First-principles data

| formula | space group | system | theory | volume [Å³ per atom] | measured |
|---|---|---|---|---|---|
| ordered InP₀.₅As₀.₅ | Pca2₁, no. 29 | - | PET-MAD-S 1.6 (machine-learned potential) | 24.9 | - |
| SnSi3 | R-3m | - | r²SCAN | 24.8 | - |
| InKO₆Sn₂ | I4̄2m, no. 121 | at 4 GPa | PET-MAD-S 1.6 (machine-learned potential) | 12.3 | - |
| Au₂NiO₄ | I4₁/a, no. 88 | - | GGA-PBE | 12.3 | - |
| C₂SiTi | P6₃mc, no. 186 | (0001) plane strained biaxially by -1.5% | PET-OMAD-S (machine-learned potential) | 11.4 | - |
| BGaP₂ | P4̄m2, no. 115 | - | r²SCAN | 15.8 | - |
| ordered W₀.₅Mo₀.₅S₂ | P3̄m1, no. 164 | - | LDA | 16.8 | - |
| ordered Cd₀.₅Zn₀.₅S | P4̄m2, no. 115 | (001) plane strained biaxially by +0.75% | GGA-PBEsol | 22.0 | - |
| L12 FeNi₃ | - | - | vdW-DF-C09 | 10.6 | volume 11.14 Å³/atom (diffraction) |
| Al₆TaW | P4/mmm, no. 123 | - | GGA-PBE | 15.6 | - |
| CrLa₂N₂O₂ | P6̄m2, no. 187 | at 3 GPa | MS2 | 14.4 | - |
| In₃Pd₃Sn₂ | R3m, no. 160 | at 6 GPa | GGA-PBE | 20.7 | - |
| O₈Sn₇Zn | Pmm2, no. 25 | - | r²SCAN+D3(BJ) | 17.2 | - |
| ordered AlSe₀.₅S₀.₅ | P6̄m2, no. 187 | - | r²SCAN+rVV10 | 23.4 | - |
| ordered W₀.₅Mo₀.₅S₃ | P4mm, no. 99 | - | GGA-PBEsol | 28.9 | - |
| ordered Cd₀.₈Hg₀.₂S | I4̄m2, no. 119 | - | Stillinger-Weber (force field) | 24.9 | - |